We ran LDA on a sheet of PdNb2Te6 and found that its average DOS within approximately ±0.2 eV of the Fermi level is 0.302 states/eV per atom.

When Hf2CoNi3Si4 (Cm) (+0.75% shear strain between [001] and [010]) is calculated with r2SCAN, the average DOS within approximately ±0.2 eV of the Fermi level is 0.641 states/eV per atom, the E_strained − E_unstrained is 0.185 meV per atom and the shear stress τ is 0.597 GPa.

We ran OFR2 on YSc2Si4 (Immm) and found that its average DOS within approximately ±0.2 eV of the Fermi level is 0.318 states/eV per atom.

When SrAgGe3 (I4mm) is calculated with PBEsol, the average DOS within approximately ±0.2 eV of the Fermi level is 0.263 states/eV per atom.

When UAgCu4 (F-43m) is calculated with HLE17 (remark: not the ground state), the average DOS within approximately ±0.2 eV of the Fermi level is 0.596 states/eV per atom, the spin polarization around the Fermi energy is 3.98 % and the largest single-site spin moment (m_max) is 2.956 μB.

We ran HSE06 on IrPtNi2Al4 (I4mm) (+1.5% uniaxial strain along [110]) and found that its average DOS within approximately ±0.2 eV of the Fermi level is 0.288 states/eV per atom.

We ran LDA on Ag3InSe2 (R32) (on the lattice of Ag3AuSe2) and found that its average DOS within approximately ±0.2 eV of the Fermi level is 0.593 states/eV per atom.

We ran MS-PBEl on Ga3PBi2 (P4/mmm) and found that its average DOS within approximately ±0.2 eV of the Fermi level is 0.461 states/eV per atom.

When Sn2SeTe (Pmn21) (on the lattice of Ge2SeTe) is calculated with LDA, the average DOS within approximately ±0.2 eV of the Fermi level is 0.076 states/eV per atom.

We ran MS0 on V3Se2Te4 (P3m1) (on the lattice of Mo3Se2Te4) and found that its average DOS within approximately ±0.2 eV of the Fermi level is 0.332 states/eV per atom, its spin polarization around the Fermi energy is -3.80 % and its largest single-site spin moment (m_max) is 1.234 μB.

We ran PBEsol on A15 V3Au (Pm-3n) (-1% uniaxial strain along [110]) and found that its average DOS within approximately ±0.2 eV of the Fermi level is 1.745 states/eV per atom, its E_strained − E_unstrained is 0.659 meV per atom and its applied uniaxial stress (σ > 0 for tension) is -1.668 GPa.

When Ti3Sn (Cmcm) (-4.5% biaxial strain in the (001) plane) is calculated with HSE06, the average DOS within approximately ±0.2 eV of the Fermi level is 0.586 states/eV per atom, the E_strained − E_unstrained is 68.27 meV per atom and the mean in-plane stress σ∥ (positive = tensile) is -15.11 GPa.

We ran r2SCAN on PtAg6 (I4/mmm) (on the lattice of NiAg6) and found that its average DOS within approximately ±0.2 eV of the Fermi level is 0.285 states/eV per atom.

When Cu2Ag7 (P-31m) (at 12 GPa) is calculated with PBEsol, the average DOS within approximately ±0.2 eV of the Fermi level is 0.231 states/eV per atom.

We ran HSE06+D3(BJ) on TaPt2S3Se3 (P3m1) and found that its average DOS within approximately ±0.2 eV of the Fermi level is 0.178 states/eV per atom.

When Ag2AuSb4 (C2/m) (+1% biaxial strain in the (001) plane, other dimensions held) is calculated with TM (remark: doubtful: a control may not isolate what it is meant to, or may not be quite as described), the average DOS within approximately ±0.2 eV of the Fermi level is 0.516 states/eV per atom.

When PbCu2O3 (Cmmm) is calculated with HSE06, the average DOS within approximately ±0.2 eV of the Fermi level is 0.237 states/eV per atom.

When Hf2ZrO (Cc) (+1% biaxial strain in the (001) plane) is calculated with r²SCAN+D3(BJ), the average DOS within approximately ±0.2 eV of the Fermi level is 0.305 states/eV per atom, the E_strained − E_unstrained is 3.214 meV per atom and the mean in-plane stress σ∥ (positive = tensile) is 2.907 GPa.

When Mo4CrMn3 (P4/mmm) is calculated with PBEsol, the average DOS within approximately ±0.2 eV of the Fermi level is 1.284 states/eV per atom and the largest single-site spin moment (m_max) is 0.001 μB.

We ran PBEsol on MgMn2PbO6 (R3) and found that its average DOS within approximately ±0.2 eV of the Fermi level is 0.236 states/eV per atom, its spin polarization around the Fermi energy is 91.86 % and its largest single-site spin moment (m_max) is 2.861 μB.

When PdCuSn4 (P4/mmm) is calculated with HSE06, the average DOS within approximately ±0.2 eV of the Fermi level is 0.329 states/eV per atom.

Experiment gives Fe3Sn2 (R-3m) at ambient pressure an ordered moment of 2.1 μB (single crystal, for Fe, 5 K, saturation magnetization per Fe). When Fe3Sn2 (R-3m) (at 6 GPa) is calculated with PBEsol, the average DOS within approximately ±0.2 eV of the Fermi level is 0.684 states/eV per atom, the spin polarization around the Fermi energy is -1.53 % and the largest single-site spin moment (m_max) is 1.979 μB.

When NiSn2 (I4/mcm) is calculated with HSE06, the average DOS within approximately ±0.2 eV of the Fermi level is 0.371 states/eV per atom.

When ScOs2Ge2 (I4/mmm) is calculated with HSE06, the average DOS within approximately ±0.2 eV of the Fermi level is 0.448 states/eV per atom.